DFT results

* In2GaB2AlAs6 (Cm): optB88-vdW mean atomic volume 22.1 Å3/atom
* SnGe (F-43m), (110) surface, 10.8 Å film, hydrogen-capped: PBE+SOC ionization potential (IP) 4.39 eV
* Hf2NbN3(001) slab (Immm), 19.0-Å-thick slab: PBE work function φ 3.06 eV
* Mg2GeSiN4 (Pc), Bi at the Ge position, substitution level 1/4: PBEsol M_tot per cell 0.999 μ_B, largest on-site spin moment 0.192 μ_B
* SnSiGe2 (P3m1), Sb at the Sn position, 25% Sb-doped: AM05 (remark: doubtful) electronic DOS in a window of about ±0.4 eV centered on the Fermi energy 0.237 states/eV per atom
* AgTaS3 (Cmcm), neutral Ag on the Ta site, 30-atom supercell: PBE mean radial displacement of the defect's first coordination shell (positive outward) 0.172 angstrom, max. displacement of host atoms 0.356 angstrom
* 2H-LiNbS2: HSE06@PBE computed lowest direct band-gap energy E_dir 2.135 eV
* Hf2VS3Te3 (Cm), free-standing 2D crystal, thickness 1 layer: rev-vdW-DF2 (remark: doubtful) work function φ 5.22 eV
* Fe3InC (Pm-3m): SCAN electronic DOS in a window of about ±0.4 eV centered on the Fermi energy 0.749 states/eV per atom, spin polarization P close to the Fermi level -52.27 %, largest on-site spin moment 2.114 μ_B
* B1 hafnium monocarbide, Nb at the Hf position, 25% Nb-doped: PBEsol (remark: doubtful) electronic DOS in a window of about ±0.4 eV centered on the Fermi energy 0.217 states/eV per atom
* InGaSeTe (Cm): PET-OMat-S+D3(BJ) (machine-learned potential) Voigt–Reuss–Hill shear modulus 12.67 GPa, Hill Young's modulus E_H 32.62 GPa, ν (Hill average) 0.287
* MnCoSn2(110) slab (Fm-3m), 6.7-Å-thick slab: PBEsol (remark: not the ground state) electronic DOS in a window of about ±0.2 eV centered on the Fermi energy 0.709 states/eV per atom, spin polarization P close to the Fermi level -22.09 %, largest on-site spin moment 3.519 μ_B
* RbAuSe (Cmcm), with +1.5% equibiaxial strain applied parallel to (001): r2SCAN computed widest band gap in the vicinity of the Fermi level 2.119 eV, computed HOMO-LUMO gap 2.119 eV
* lithium magnesium nitride, (101) surface slab, thickness t ≈ 12 Å: PBE E_vac − E_CBM 1.86 eV
* Ta2NbGe6 (C222), (001) surface, 20.2 Å film: RPBE total density of states (TDOS) at E_F 0.602 states/eV per atom
* Sr3P4 (Fdd2), (010) surface, 4.3 Å film: rSCAN ionization potential (IP) 3.36 eV
* WTiO4(100) slab (I-4m2), 7.9-Å-thick slab: PBE surface energy γ 0.80 J m⁻²
* B2 ScRu(110) slab, 13.6-Å-thick slab: PBE average distance from each atom to its closest neighbor 2.746 angstrom, film thickness (nucleus to nucleus) 11.30 angstrom, shortest interatomic distance d_min 2.726 angstrom
* cubic aluminum nitride(110) slab (F-43m), 6.2-Å-thick slab: PBEsol (remark: doubtful: it includes the strain energy of another functional's geometry) surface energy γ 2.44 J m⁻²
* mercuric telluride (F-43m): PBEsol mean atomic volume 34.5 Å3/atom [experiment: volume 33.50 Å³/atom (diffraction)]
* lanthanum yttrium oxide(010) slab (P21/m), 5.6-Å-thick slab: PBE0@PBE ionization potential (IP) 5.39 eV
* cubic BZO (Pm-3m): rigid-ion Morse (force field) Voigt–Reuss–Hill shear modulus 104.3 GPa, Hill Young's modulus E_H 262.3 GPa, C11 375.9 GPa, C12 82.82 GPa, C44 82.81 GPa, ν (Hill average) 0.258 [experiment: shear modulus 103 GPa (cubic perovskite), Young's modulus 240.5 GPa (polycrystal, 96% dense, 298 K), Poisson's ratio 0.31]
* BN (P-6m2), sheet, 2 layers: HSE06@PBE (remark: doubtful) ionization potential (IP) 6.68 eV
* AuGa(001) slab (Pnma), 12.9-Å-thick slab: optB88-vdW (remark: doubtful: it includes the strain energy of another functional's geometry) surface energy γ 0.97 J m⁻²
* Ti2N2ClBr (Pmm2), free-standing 2D crystal, 3 ML: LDA (remark: doubtful) E_vac − E_CBM 5.66 eV
* lithium bismuthide, (0001) surface slab, about 8 Å thick, with potassium in place of the outermost lithium: PBEsol+D3(BJ) work function φ 1.84 eV
* L10 CuPd: PBEsol polarization-averaged intraband plasma energy 5.942 eV, basal-plane Drude plasma energy ħω_p 5.968 eV, bare c-axis plasma frequency ω_p,c 5.890 eV, directionally averaged resistivity–mean free path product 8.739 10⁻¹⁶ Ω m², in-plane ρλ product 8.642 10⁻¹⁶ Ω m², (ρλ)_c 8.939 10⁻¹⁶ Ω m²
* CoFe, (100) surface slab, about 8 Å thick, with manganese in place of the outermost iron: LDA (remark: doubtful) spin polarization P close to the Fermi level -66.19 %
* 1T-platinum diselenide (P-3m1), free-standing 2D crystal, thickness 1 layer: PBE+D3(BJ) ionization potential (IP) 5.65 eV
* cubic lithium antimonide(110) slab, 9.2-Å-thick slab: PBEsol average distance from each atom to its closest neighbor 2.702 angstrom, film thickness (nucleus to nucleus) 7.154 angstrom, shortest interatomic distance d_min 2.673 angstrom
* GeSiO4 (Pmn21): PBEsol unit cell dimension a 2.782 angstrom, unit-cell parameter b 8.657 angstrom, cell length c 4.304 angstrom, calculated density 5.277 g/cm^3, average distance from each atom to its closest neighbor 1.814 angstrom, shortest interatomic distance d_min 1.791 angstrom
* MgCdTe2(11-20) slab (P3m1), 4.6-Å-thick slab: PBEsol computed lowest direct band-gap energy E_dir 2.612 eV